First-principles data

Formula; Space group; System; experiment; Functional; Remark; Result
ZnSiPAs; R3m; -; -; PET-MAD-S 1.6 (machine-learned potential); -; wavenumber of the lowest-lying optical phonon at the Brillouin zone centre (negative if imaginary) 78.65 1/cm
MgPb; P4/mmm; (001) biaxial strain, ε = +2.4%; -; LDA; doubtful; wavenumber of the lowest-lying optical phonon at the Brillouin zone centre (negative if imaginary) 165.4 1/cm
CsKHCl; P4mm; under uniaxial strain of +2.4% in the [001] direction, other dimensions fixed; -; PBEsol; -; "wavenumber of the lowest-lying optical phonon at the Brillouin zone centre (negative if imaginary) 41.29 1/cm; mean electronic dielectric constant ε∞ 2.600; orientationally averaged refractive index in the long-wavelength limit 1.613; birefringence (ne − no) -0.047"
Pb2MgMoO6; I4/m; -; -; PBE; -; "wavenumber of the lowest-lying optical phonon at the Brillouin zone centre (negative if imaginary) -65.39 1/cm; mean electronic dielectric constant ε∞ 7.155; orientationally averaged refractive index in the long-wavelength limit 2.675; birefringence (ne − no) 0.015"
Pd3Ag3Sn2; Pmm2; -; -; PET-MAD-S 1.6 (machine-learned potential); -; wavenumber of the lowest-lying optical phonon at the Brillouin zone centre (negative if imaginary) 62.11 1/cm
GeSi2N4; Imma; (001) biaxial strain, ε = +1.6%; -; GFN1-xTB (tight binding); -; wavenumber of the lowest-lying optical phonon at the Brillouin zone centre (negative if imaginary) 91.11 1/cm
ordered Ta0.25Nb0.75P; Pmmm; -; -; MACE-MPA-0 (machine-learned potential); -; wavenumber of the lowest-lying optical phonon at the Brillouin zone centre (negative if imaginary) -118.3 1/cm
V2CSi; R-3m; -; -; PET-OMat-S (machine-learned potential); -; wavenumber of the lowest-lying optical phonon at the Brillouin zone centre (negative if imaginary) 147.7 1/cm
nickel phosphorus trisulfide; C2/m; -; -; rVV10; -; wavenumber of the lowest-lying optical phonon at the Brillouin zone centre (negative if imaginary) 106.4 1/cm
ordered W0.5Mo0.5; Cmmm; (010) biaxial strain, ε = +3%; -; PBE; -; wavenumber of the lowest-lying optical phonon at the Brillouin zone centre (negative if imaginary) 110.1 1/cm
ordered Mg0.75Zn0.25O; Pm-3m; -; -; r²SCAN; doubtful; wavenumber of the lowest-lying optical phonon at the Brillouin zone centre (negative if imaginary) 196.5 1/cm
hcp Co; P63/mmc; -1.5% biaxial strain in the (0001) plane; -; PBE; -; wavenumber of the lowest-lying optical phonon at the Brillouin zone centre (negative if imaginary) 149.5 1/cm
4H-silicon carbide; P63mc; (0001) biaxial strain, ε = +1.5%; unstrained SiC (4-layer polytype, P63mc): electronic permittivity 6.78 (along c, fit to measured refractive indices); PBE; -; "wavenumber of the lowest-lying optical phonon at the Brillouin zone centre (negative if imaginary) 190.8 1/cm; mean electronic dielectric constant ε∞ 7.200"
tantalum pentoxide; Cmmm; uniaxially strained by +2% along [010]; unstrained Ta2O5 (phase not stated): electronic permittivity 4.84 (from refractive index squared), refractive index 2.28 (at 400 nm); PBE; -; "wavenumber of the lowest-lying optical phonon at the Brillouin zone centre (negative if imaginary) 15.58 1/cm; mean electronic dielectric constant ε∞ 5.437; orientationally averaged refractive index in the long-wavelength limit 2.332"
CaSrSn2O6; Pmm2; -; -; MACE-MPA-0 (machine-learned potential); -; wavenumber of the lowest-lying optical phonon at the Brillouin zone centre (negative if imaginary) 58.31 1/cm
Ba2ScTaO6; P4/mmm; on the lattice of Ba2AlTaO6; -; PBEsol; -; wavenumber of the lowest-lying optical phonon at the Brillouin zone centre (negative if imaginary) 76.99 1/cm
Zr2N2ClBr; Pmm2; lattice parameters set to Ti2N2ClBr values; -; PBE+D3(BJ); -; wavenumber of the lowest-lying optical phonon at the Brillouin zone centre (negative if imaginary) 36.85 1/cm
rubidium hexafluoroarsenate; R-3; -; -; PBE; -; "wavenumber of the lowest-lying optical phonon at the Brillouin zone centre (negative if imaginary) 41.36 1/cm; mean electronic dielectric constant ε∞ 1.870; orientationally averaged refractive index in the long-wavelength limit 1.367; birefringence (ne − no) 0.000"
1T-hafnium disulfide; P-3m1; uniaxially strained by -1% along [1-100]; "unstrained HfS2 (CdI2 type, P-3m1): electronic permittivity 6.2 (in the basal plane, 298 K, infrared reflectance); unstrained HfS2 (P-3m1): refractive index 2.49"; PBE+D3(BJ); -; "wavenumber of the lowest-lying optical phonon at the Brillouin zone centre (negative if imaginary) 150.2 1/cm; mean electronic dielectric constant ε∞ 9.181; orientationally averaged refractive index in the long-wavelength limit 3.030"
Si2GeO6; C2; (010) biaxial strain, ε = +1.6%; -; rigid-ion Morse (force field); -; wavenumber of the lowest-lying optical phonon at the Brillouin zone centre (negative if imaginary) 124.3 1/cm
wurtzite aluminum phosphide; P63mc; (0001) biaxial strain, ε = +1%; unstrained AlP (sphalerite, F-43m): electronic permittivity 7.5 (derived from refractive index measurements); revPBE+D3(BJ); -; "wavenumber of the lowest-lying optical phonon at the Brillouin zone centre (negative if imaginary) 96.15 1/cm; mean electronic dielectric constant ε∞ 8.054"
ordered CdS0.5Se0.5; P3m1; uniaxially strained by -0.75% along [0001]; -; PBE; -; wavenumber of the lowest-lying optical phonon at the Brillouin zone centre (negative if imaginary) 35.00 1/cm
chalcopyrite silver gallium telluride; -; -; -; LDA; -; wavenumber of the lowest-lying optical phonon at the Brillouin zone centre (negative if imaginary) 32.08 1/cm
PZT 50/50; P4/mmm; -; -; PBEsol; -; wavenumber of the lowest-lying optical phonon at the Brillouin zone centre (negative if imaginary) -255.1 1/cm
HfTi3Nb2N6; P4/mmm; -; -; PET-OMat-S (machine-learned potential); -; wavenumber of the lowest-lying optical phonon at the Brillouin zone centre (negative if imaginary) 62.32 1/cm
KNbO3; P4mm; -2.25% uniaxial strain along [110]; unstrained KNbO3 (Amm2): electronic permittivity 4.69, refractive index 2.33 (at 633 nm); r²SCAN; -; "wavenumber of the lowest-lying optical phonon at the Brillouin zone centre (negative if imaginary) -27.34 1/cm; mean electronic dielectric constant ε∞ 4.963; orientationally averaged refractive index in the long-wavelength limit 2.228"
EuPdCdCu; F-43m; -; -; MACE-MPA-0 (machine-learned potential); -; wavenumber of the lowest-lying optical phonon at the Brillouin zone centre (negative if imaginary) 52.43 1/cm
ZrSSe; P-3m1; -; -; rev-vdW-DF2; -; wavenumber of the lowest-lying optical phonon at the Brillouin zone centre (negative if imaginary) 28.33 1/cm
BaSrZr2O6; Pmm2; -; -; rigid-ion Morse (force field); doubtful; wavenumber of the lowest-lying optical phonon at the Brillouin zone centre (negative if imaginary) 75.82 1/cm
1T-titanium ditelluride; -; (0001) biaxial strain, ε = +3%; -; r2SCAN+rVV10; -; wavenumber of the lowest-lying optical phonon at the Brillouin zone centre (negative if imaginary) 101.9 1/cm
YSn3; Fm-3m; -; -; PBEsol; -; wavenumber of the lowest-lying optical phonon at the Brillouin zone centre (negative if imaginary) 75.76 1/cm
LaYO3; P3m1; at 2.5 GPa; -; PBEsol; -; "wavenumber of the lowest-lying optical phonon at the Brillouin zone centre (negative if imaginary) 123.5 1/cm; mean electronic dielectric constant ε∞ 4.737"